Q: What does r²SCAN give for TaOsIr [Cmcm]?
A: The volume is 15.2 Å³/atom.

Task: estimate the derived from the RPA on the spins' coupling (on r2SCAN+U's orbitals) result for rhombohedral lutetium chromium molybdenum oxide (LuCr$_{2}$Mo$_{5}$O$_{12}$) [R3, rhombohedral].
Answer: lead of the best antiparallel order over parallel spins by the RPA 291 meV per magnetic atom

Task: estimate the r²SCAN result for monoclinic Zr$_{2}$SbO$_{6}$ [Cc, monoclinic].
Answer: theoretical band gap 2.45 eV

In experiments on KCO3 (P21/c), the volume is 14.96 Å³/atom (diffraction).
Task: estimate the r²SCAN result for orthorhombic KCO$_{3}$ [P2$_{1}$2$_{1}$2, orthorhombic].
Answer: volume 14.4 Å³/atom

Q: What does a fit to the RPA's screening (on r2SCAN's bands) give for orthorhombic S [I222, orthorhombic]?
A: The inverse range of the screening is 1.21 Å⁻¹.

Q: What does r2SCANh give for rhombohedral CuFe(BO$_{3}$)$_{2}$ [R$\bar{3}$, rhombohedral]?
A: The theoretical least direct gap is 1.85 eV, the density is 4.57 g/cm³ and the energy above competing phases is 87 meV/atom.

Task: estimate the r²SCAN result for the (01$\bar{1}$3) surface of trigonal magnesium scandium zirconium nitride (MgScZrN$_{3}$) [P3m1, trigonal] (remark: may be polar).
Answer: surface energy 1.75 J/m2

Q: What does r²SCAN give for monoclinic lanthanum boride (La$_{3}$B$_{2}$) [P2$_{1}$/m, monoclinic]?
A: The volume is 24.7 Å³/atom.

Task: estimate the r2SCAN+DMFT at 600 K with J = 0.1 eV and a fixed double counting, paramagnetic result for tetragonal nickel palladium telluride (NiPd$_{5}$Te) [P4/mmm, tetragonal] (j: 0.1, double counting: fixed, bands: r2scan, kelvin: 600).
Answer: paramagnet's gap by DMFT 0.0 eV, paramagnet's largest lasting local moment along one axis by DMFT 0.80 μB and largest instantaneous local moment along one axis by DMFT 1.01 μB

Q: What does r²SCAN give for Mo3Fe2 [P4/m]?
A: The formation energy is 0.37 eV/atom.

Task: estimate the r²SCAN result for orthorhombic Cr$_{6}$Ga$_{2}$GeCN$_{2}$ [Cmcm, orthorhombic] (remark: the magnetic order is undecided).
Answer: largest atomic moment 2.31 μB, magnetisation 0.00 T, size of the spin polarisation at Fermi level 0.00 % and lead of parallel spins over the best other order -107 meV per magnetic atom

Task: estimate the r²SCAN result for monoclinic calcium scandium aluminum antimonide (Ca$_{3}$ScAlSb$_{4}$) [Cc, monoclinic].
Answer: theoretical band gap 0.34 eV

Q: What does r2SCAN+U+rVV10 give for TiAsO3 [P-1]?
A: The volume is 13.7 Å³/atom.

Q: What does PBEsol give for the (210) surface of Zn$_{2}$SiO$_{4}$-III?
A: The surface energy is 0.73 J/m2.

Task: estimate the r²SCAN result for monoclinic titanium ruthenium oxide (Ti$_{2}$RuO$_{6}$) [P2$_{1}$/c, monoclinic].
Answer: formation energy -2.59 eV/atom

Q: What does r2SCAN+rVV10 give for Fe2RuP4 [Pmn21]?
A: The largest atomic moment is 1.01 μB, the magnetisation is 0.00 T, the size of the spin polarisation at Fermi level is 0.00 % and the lead of parallel spins over the best other order is -48.5 meV per magnetic atom.

Q: What does r²SCAN give for monoclinic Na$_{2}$CaLaV$_{4}$O$_{10}$F$_{2}$ [Pm, monoclinic]?
A: The volume is 11.1 Å³/atom.

Q: What does r2SCAN+U give for Cs2NiFeO4 [P21/c]?
A: The volume is 18.1 Å³/atom.

Q: What does r²SCAN give for cubic intermetallic Ca$_{3}$YFe$_{4}$Sn$_{12}$ [Pm$\bar{3}$n, cubic]?
A: The largest atomic moment is 2.32 μB, the magnetisation is 0.00 T, the size of the spin polarisation at Fermi level is 0.00 % and the lead of parallel spins over the best other order is -29 meV per magnetic atom.

Q: What does r²SCAN give for the (100) surface of NaMn2NS [P4mm]?
A: The ionization energy is 3.86 eV.

Task: estimate the HSE06 result for monoclinic calcium tantalum tungsten oxide (Ca$_{2}$TaWO$_{6}$) [P2$_{1}$/c, monoclinic].
Answer: theoretical band gap 1.34 eV

Task: estimate the r²SCAN result for triclinic Zn$_{3}$(PO$_{4}$)$_{2}$ [P$\bar{1}$, triclinic].
Answer: bulk modulus 96 GPa

Q: What does r²SCAN give for BaCu3NbO5 [P2221]?
A: The density is 5.65 g/cm³, the energy above competing phases is 52 meV/atom and the cohesive energy is 5.37 eV/atom.

Q: What does r²SCAN give for tetragonal intermetallic MgMn$_{3}$Ni$_{4}$ [P4/mmm, tetragonal]?
A: The density is 6.94 g/cm³, the energy above competing phases is 2 meV/atom, the cohesive energy is 4.01 eV/atom and the states at Fermi level is 0.35 per eV per atom.